ZrV2Ga4 (I4/mmm): calculated and measured properties

### Lattice constant a
| source | value | notes |
|---|---|---|
| r2SCAN | 6.434 Å | calculated |
| experiment | 6.462 Å | - |

### Lattice constant c
| source | value | notes |
|---|---|---|
| r2SCAN | 5.156 Å | calculated |
| experiment | 5.207 Å | - |